ZrPbPBr, atomically thin sheet, +2.4% biaxial strain in its plane / GGA-PBE / work function φ: 4.17 eV
Ba3AsPO8 (space group R3m), +3% uniaxial strain along [0001] / r2SCAN meta-GGA / atomic volume: 15.5 A^3/atom
ZrCu2Au (space group Fm-3m) / MACE-MPA-0 (machine-learned potential) / lowest Γ-point phonon frequency excluding acoustic modes (imaginary reported as negative): 103.0 cm^-1
Re2Zn (space group #139), on the lattice of Re2Al / GGA-PBEsol / lowest Γ-point phonon frequency excluding acoustic modes (imaginary reported as negative): 177.7 cm^-1
NbCo4Ni3Si4 (space group #6) / r2SCAN meta-GGA / theoretical band gap: 0.00 eV
BST50 (BaSrTi2O6) (space group #6), +2.4% biaxial strain in the (001) plane, other dimensions held / rigid-ion Morse (force field) (remark: doubtful) / energy relative to the unstrained structure: 15.20 meV atom⁻¹ / average in-plane normal stress (+ tensile, − compressive): 7.633 GPa
Rb5Cl3Br2 (space group #71) / GGA-PBEsol / atomic volume: 37.1 A^3/atom
ScAlN2 (space group R3m) / MS2 / theoretical minimum direct band gap: 3.333 eV
Na2TaO3 (space group #12) / optB86b-vdW (remark: doubtful: it includes the strain energy of another functional's geometry) / ΔE_f: -2.36 eV per atom
Fe4Co3Pd (space group #229), +3% uniaxial strain along [111] / GGA-PBEsol / theoretical band gap: 0.00 eV
MgCdZnO3 (space group #164), -2% biaxial strain in the (11-20) plane / GGA-PBEsol / atomic volume: 10.4 A^3/atom
Pb3Ge5 (space group C222) / r2SCAN meta-GGA / crystal density: 8.503 g/cm3 / average nearest-neighbor distance: 2.752 Å / lattice constant a: 3.164 Å / b: 7.075 Å / lattice parameter c: 17.18 Å / mean bond length between the Ge site and its 6 nearest neighbours: 2.837 Å
Ge2BiSb3Se8 (space group C222) / PET-MAD-S 1.6 (machine-learned potential) / lowest Γ-point phonon frequency excluding acoustic modes (imaginary reported as negative): -144.9 cm^-1
SnCuO2, atomically thin sheet / GGA-PBE (remark: doubtful) / work function φ: 5.12 eV
marcasite iron ditelluride (space group #58) / PET-OMat-S (machine-learned potential) / atomic volume: 21.3 A^3/atom [measured: volume 21.44 Å³/atom (diffraction)]
Co2AgCu (space group P-6m2) / GGA-PBE / crystal density: 9.162 g/cm3 / lattice constant a: 2.624 Å / lattice parameter c: 8.794 Å / mean bond length between the Cu site and its 12 nearest neighbours: 2.587 Å
CdHgI4 (space group #115) / r2SCAN+D3(BJ) (remark: doubtful: it includes the strain energy of another functional's geometry) / ΔE_f: -0.78 eV per atom
Ga4NPSb2 (space group #160) / PET-OMat-S (machine-learned potential) / lowest Γ-point phonon frequency excluding acoustic modes (imaginary reported as negative): 43.56 cm^-1
PbSnS2 (space group #166), +1.5% biaxial strain in the (11-20) plane / GGA-PBEsol / atomic volume: 25.1 A^3/atom
ZrNb2N3 (space group #139), on the lattice of TiNb2N3 / GGA-PBEsol / density of states within about 0.2 eV of the Fermi energy: 0.400 states/eV per atom
InBiF4 (space group #65) / r2SCAN meta-GGA / ΔE_f: -2.17 eV per atom
Li6NAs (space group #187) / PET-OMat-S (machine-learned potential) / lowest Γ-point phonon frequency excluding acoustic modes (imaginary reported as negative): -119.1 cm^-1
TiSn3S7Se (space group #156), -2.4% uniaxial strain along [1-100] / GGA-PBE / theoretical band gap: 0.00 eV
LaAs2FeO6 (space group R3), on the lattice of LaSb2FeO6 / GGA-PBEsol / magnetic moment: 0.50 Bohr magnetons per atom
ε-Ag3Sn / GGA-PBE / distance from Ag to its farthest first-shell neighbor: 3.066 Å
TaAg (space group #65), on the lattice of WAg / AM05 / theoretical band gap: 0.00 eV
KRbY2Cd2As4 (space group Cm), +1.5% biaxial strain in the (001) plane / GGA-PBEsol / atomic volume: 26.9 A^3/atom
GeSSe, sheet, +2% biaxial strain in its plane / MACE-MPA-0 (machine-learned potential) / lowest Γ-point phonon frequency excluding acoustic modes (imaginary reported as negative): 118.8 cm^-1
Zn3SeTe2 (space group #156) / vdW-DF-cx / hole effective mass m_h* harmonically averaged over directions: 0.206 m0
Mg2SnSiO6 (space group #146), +2.25% biaxial strain in the (10-10) plane / MACE-MPA-0+D3(BJ) (machine-learned potential) / atomic volume: 10.4 A^3/atom
Ir2Pd (space group #139), -1% uniaxial strain along [001] / SCAN / theoretical band gap: 0.00 eV
MgZnO2 (space group P4/mmm), +1.5% biaxial strain in the (001) plane, other dimensions held / PET-OMAD-S (machine-learned potential) / energy relative to the unstrained structure: 4.721 meV atom⁻¹ / average in-plane normal stress (+ tensile, − compressive): 4.971 GPa